crystal	space group	case	theory	remark	result	observed
RbFeO6I	P312	at 5 GPa	r2SCAN	-	largest spin moment on one atom 1.790 μB; median energy of the optical transitions 5.398 eV	-
Li2Se	Pn-3m	-	r2SCAN	-	volume 28 Å³ per atom	Li2Se (Fm-3m): volume = 18.05 Å³/atom (diffraction)
BeK2SiTeSe3	P1	-	PET-MAD-S 1.6 (machine-learned potential)	-	lowest optical phonon at the zone centre (negative if imaginary) 48.40 cm⁻¹	-
ThSnSe3	P21/m	-	DD-RSH-CAM	-	calculated band gap 1.3 eV	-
MgHfRh4Zn2	P4/mmm	-	MS-PBEl	-	calculated band gap 0.0 eV	-
Sn2Re2Se5Te3	P3m1	-	rev-vdW-DF2	-	formation energy 0.0 eV per atom	-
InB6As7	R3	-	HSE06	-	formation energy 0.0 eV per atom	-
Sb2Se2Te	R3m	[11-20]–[1-100] shear strain: +2.25%	r²SCAN+D4	-	energy relative to the unstrained cell 1.427 meV/atom; shear stress 0.698 GPa	-
LaMn2Si2N	Cmmm	uniaxial [100] strain of -0.5%	MACE-MPA-0 (machine-learned potential)	-	energy relative to the unstrained cell 0.271 meV/atom; uniaxial stress, positive in tension -1.237 GPa	-
Co5Cu	P2/m	-	PBEsol	-	magnetic moment 1.3 μB per atom	-
Cu2ZnGeS4	Ama2	-	r2SCAN	-	volume 19 Å³ per atom	-
RbLi2CrO4	I-42m	antiferromagnetic order between adjacent (110) planes	HSE06	-	calculated band gap 2.6 eV	-
MoSi2-type Au2Al	I4/mmm	-	sX-LDA	-	calculated band gap 0.0 eV	Au2Al (phase not stated): band gap = 0 eV (metallic, no gap)
Mg8TiSi3O16	Pm	-	r2SCAN	-	formation energy -3.1 eV per atom	-
Ba2TlNbO6	R-3	+1.6% uniaxial strain along [0001], other dimensions held	TASK	doubtful	hole mass (harmonic mean over directions) 0.706 m_e	-
Lu2W2C3	C2/m	-	PBEsol	-	formation energy -0.4 eV per atom	-